Calculated properties

Q: What does WC give for GeSi3 [Pmma, no. 51]?
A: The theoretical energy band gap is 0.41 eV.

Q: What does DFT (PBE) give for LiAuO [Fddd, no. 70] (-2.25% strain applied along the [100] axis)?
A: The distance from Au to its farthest first-shell neighbor is 2.091 angstrom and the average lateral strain is 1.205 %.

Q: What does MACE-MPA-0 (machine-learned potential) give for Fe5Pt3Ni2 [P2/m, no. 10]?
A: The volume is 13.1 A^3/atom.

Q: What does LAK give for Rb3Ag3Bi2 [P-6m2] (on the lattice of K3Ag3Bi2)?
A: The density of states N(E) averaged over approximately E_F ± 0.2 eV is 0.085 states/eV per atom.

Q: What does DFT (PBE) give for fluorite CdF2?
A: The theoretical lowest direct bandgap is 3.406 eV.
Measurements on CdF2 (Fm-3m) find a smallest direct gap of 8.7 eV.

Q: What does PET-MAD-S 1.6+D3(BJ) (machine-learned potential) give for CdTeMoO6 [P-421m, no. 113] (+2% equibiaxial strain in (001)) (remark: without LO-TO splitting)?
A: The ω_max(Γ) is 940 cm-1.

Q: What does SevenNet-l3i5 (machine-learned potential) give for RbScRu2O6 [I-42m, no. 121] (remark: without LO-TO splitting)?
A: The ω_max(Γ) is 630 cm-1.

Q: What does SevenNet-0 (machine-learned potential) give for AgP2 [P21/c, no. 14] (sheared by +3% between the [001] and [010] axes) (remark: without LO-TO splitting)?
A: The ω_max(Γ) is 346 cm-1.

Task: estimate the r2SCAN+rVV10 result for V2WMoS8 [Pmm2, no. 25] (+0.75% equibiaxial strain in (010)) (remark: doubtful).
Answer: density of states N(E) averaged over approximately E_F ± 0.4 eV 0.430 states/eV per atom

Q: What does DFT (r2SCAN) give for Li2MnO2F [Cc, no. 9] (under biaxial strain of +2% in the (001) plane, other dimensions fixed)?
A: The highest spin moment of any atom is 3.353 μB.

Task: estimate the rSCAN result for Ga2AlP3 [I-4m2, no. 119] (keeping the Ga2AlAs3 lattice).
Answer: electron band mass 0.12 m_e

Task: estimate the DFT (PBEsol) result for Cu2In2SnSb [P-4m2, no. 115].
Answer: volume 21.4 A^3/atom

Q: What does DFT-LDA give for PbSi2CGe2 [Imm2]?
A: The bulk modulus is 92 GPa.

Task: estimate the PBEsol+D3(BJ) result for Mg2Ga2O5 [P21/m].
Answer: theoretical lowest direct bandgap 2.471 eV

Task: estimate the MACE-MPA-0 (machine-learned potential) result for CdSnO3 [C2/m, no. 12].
Answer: bulk modulus 95 GPa
Measurements on CdSnO3 (phase not stated) find a bulk modulus of 185 GPa.

Q: What does DFT (PBEsol) give for Pb2HfTiO6 [R3m]?
A: The volume is 13.2 A^3/atom.

Q: What does DFT (PBEsol) give for Cu2InAlO4 [C2/m, no. 12] (+0.5% strain applied along the [100] axis)?
A: The strain energy is 0.206 meV per atom.

Task: estimate the DFT (r2SCAN) result for bcc In.
Answer: a 3.762 angstrom, volumetric mass density 7.162 g cm⁻³ and average nearest-neighbor distance 3.258 angstrom
Experiment gives In (face-centred tetragonal, I4/mmm) a density of 7.3 g/cm³ (293 K).

Task: estimate the PET-OMAD-S (machine-learned potential) result for TaSiC2 [P63mc, no. 186] (P3m1 atomic arrangement with 50% mixed pairs).
Answer: volume 12.2 A^3/atom

Task: estimate the DFT (PBE) result for In4S5Se [C2, no. 5] (under biaxial strain of +2.4% in the (010) plane, other dimensions fixed).
Answer: strain energy 10.06 meV per atom and average in-plane normal stress (+ tensile, − compressive) 3.036 GPa

Q: What does rev-vdW-DF2 give for Al2PCl [P3m1, no. 156]?
A: The theoretical lowest direct bandgap is 0.910 eV.

Q: What does HSE06@PBE give for Ga3AlO6 [Cm, no. 8] (+2% strain applied along the [010] axis)?
A: The theoretical energy band gap is 4.42 eV.
In experiments on Al0.5Ga1.5O3 (alloy, monoclinic beta, C2/m), the band gap is 5.15 eV (film, XPS energy loss onset).

Task: estimate the DFT (PBEsol) result for RuNiAl2 [P4/mmm, no. 123] (+3.6% strain applied along the [001] axis).
Answer: DOS at E_F 0.358 states/eV per atom, average Fermi velocity 5.338 10⁵ m/s, strain energy 12.03 meV per atom and axial stress under uniaxial loading (tensile positive) 8.178 GPa

Task: estimate the PBE+D3(BJ) result for AuAlCl4 [C2/m] (at 1 GPa).
Answer: distance from Al to its farthest first-shell neighbor 2.356 angstrom and ΔV/V_0 -5.585 %

Q: What does DFT (PBE) give for MgLa2TiO6 [P21/c] (at 6 GPa)?
A: The distance from O to its farthest first-shell neighbor is 2.060 angstrom and the ΔV/V_0 is -3.817 %.

Q: What does DFT (PBEsol) give for PbTiO3 [R3m, no. 160] (keeping the BaTiO3 lattice) (remark: without LO-TO splitting)?
A: The ω_max(Γ) is 554 cm-1.
Experiment gives unstrained PbTiO3 (tetragonal perovskite, P4mm) a highest zone-centre phonon of 626.8 cm⁻¹ (ceramic, 300 K, unpolarised Raman).

Q: What does EAM (force field) give for FeCo6Pt7 [P4/mmm, no. 123] (under biaxial strain of -1.5% in the (001) plane, other dimensions fixed)?
A: The strain energy is 9.261 meV per atom and the average in-plane normal stress (+ tensile, − compressive) is -7.847 GPa.

Task: estimate the PBE+D3(BJ) result for AlB3N4 [Imm2, no. 44] (pressure: 4.5 GPa).
Answer: volume 8.9 A^3/atom

Q: What does DFT (PBE) give for rock-salt LaS?
A: The volume is 25.6 A^3/atom.
In experiments on LaS (Fm-3m), the volume is 25.08 Å³/atom (diffraction).

Q: What does DFT (PBE) give for Li4NH [I41/a, no. 88] (+1% equibiaxial strain in (100))?
A: The theoretical energy band gap is 1.95 eV.

Q: What does PET-OMat-S (machine-learned potential) give for Pt2GeSi [Pmma, no. 51] (-1.5% equibiaxial strain in (001))?
A: The volume is 15.5 A^3/atom.

Q: What does hybrid DFT (HSE06) give for NiNbO4 [P2/c, no. 13] (keeping the FeNbO4 lattice)?
A: The total magnetic moment per atom is 0.17 μ_B/atom.